Q: What does HSE06 give for CsY2TlTe4 (space group P-6m2) (+2.4% biaxial strain in the (0001) plane)?
A: The volume is 38 Å³/atom.

Task: estimate the HSE06 result for GaAl$_3$Pd$_2$Sc$_3$ (space group #174).
Answer: volume 18 Å³/atom

Q: What does r2SCAN give for Ru$_4$ZrHf$_3$ (space group #69)?
A: The volume is 17 Å³/atom.

Task: estimate the CHGNet 0.3.0+D3(BJ) (machine-learned potential) result for Kr (space group Fm-3m) (at 6 GPa).
Answer: volume 26 Å³/atom

Task: estimate the r2SCAN result for PtCoRuNb (space group #47) ((001) biaxial strain, ε = +3%).
Answer: volume 14 Å³/atom

Task: estimate the PET-OMat-S (machine-learned potential) result for Ga$_2$CoLa (space group #63).
Answer: volume 20 Å³/atom

Task: estimate the MACE-MPA-0 (machine-learned potential) result for Ga$_2$Ir$_2$Mg (space group #127).
Answer: volume 15 Å³/atom

Q: What does LDA give for ZnCu$_2$W (space group #123)?
A: The volume is 13 Å³/atom.

Task: estimate the r2SCAN result for paraelectric barium monoaluminate ((0001) biaxial strain, ε = +1.2%).
Answer: volume 15 Å³/atom
Experimentally, unstrained BaAl2O4 (P6322) has a volume of 14.88 Å³/atom (diffraction).

Q: What does PBEsol give for Ge$_4$SSe$_2$Te (space group #10) (1.5 GPa)?
A: The volume is 22 Å³/atom.

Task: estimate the MACE-MPA-0 (machine-learned potential) result for NiIr$_2$ (space group #164).
Answer: volume 13 Å³/atom

Task: estimate the MACE-MPA-0 (machine-learned potential) result for Np$_2$KTe$_6$ (space group #71) ((001) biaxial strain, ε = +3%).
Answer: volume 36 Å³/atom

Q: What does PBEsol give for SnZn$_2$GeAs$_4$ (space group #39)?
A: The volume is 24 Å³/atom.

Q: What does r2SCAN give for MnScGe (space group #189)?
A: The volume is 17 Å³/atom.

Q: What does r2SCAN give for Co$_2$Mo$_2$W (space group #107)?
A: The volume is 14 Å³/atom.

Q: What does r2SCAN give for Ca2GeTe4 (space group P21/m)?
A: The volume is 33 Å³/atom.

Task: estimate the PBEsol result for MnFe8Co3Ni4 (space group P4mm) (remark: doubtful).
Answer: volume 11 Å³/atom

Task: estimate the HSE06 result for AlZrSc5Sn (space group Amm2).
Answer: volume 22 Å³/atom

Q: What does PBEsol give for Sc$_4$AsTeSe$_3$ (space group #1) (P1 ordering)?
A: The volume is 22 Å³/atom.

Q: What does rev-vdW-DF2 give for PbGeO3 (space group Pmmn)?
A: The volume is 14 Å³/atom.
In the lab, PbGeO3 (R-3) shows a volume of 17.08 Å³/atom (293 K, diffraction).

Task: estimate the PET-OMat-S (machine-learned potential) result for Cu$_7$Al$_3$ (space group #8).
Answer: volume 13 Å³/atom

Task: estimate the PBEsol result for AuNiPd$_6$ (space group #123) (FM ordering).
Answer: volume 14 Å³/atom

Q: What does GFN1-xTB (tight binding) give for Nb8Fe (space group Fmmm) (at 8 GPa)?
A: The volume is 17 Å³/atom.

Q: What does PBEsol give for Rh3AgCu2Al2 (space group Pmmm) (-0.8% uniaxial strain along [010])?
A: The volume is 13 Å³/atom.

Q: What does PBEsol give for Al$_8$Pt$_4$RhIr (space group #10)?
A: The volume is 15 Å³/atom.

Task: estimate the HSE06+D3 result for alpha-nitrogen (space group #205) (remark: doubtful: two programs disagree under rev-vdW-DF2).
Answer: volume 21 Å³/atom

Q: What does r2SCAN give for Cr₂IrSbO₈ (space group Cmmm, No. 65) (+1.5% axial strain in the [001] direction) (remark: doubtful)?
A: The volume is 11 Å³/atom.

Q: What does WC give for IrZrLiSi (space group #216)?
A: The volume is 15 Å³/atom.

Q: What does r2SCAN give for NbTa$_5$S$_8$ (space group #6) (1.5 GPa)?
A: The volume is 19 Å³/atom.

Task: estimate the MACE-MPA-0 (machine-learned potential) result for Bi$_6$O$_8$Se (space group #148).
Answer: volume 19 Å³/atom

Task: estimate the HSEsol result for Ga$_2$AuRhLa (space group #129).
Answer: volume 19 Å³/atom

Task: estimate the PBEsol result for Cr$_2$W$_4$NbZrN$_4$ (space group #107).
Answer: volume 12 Å³/atom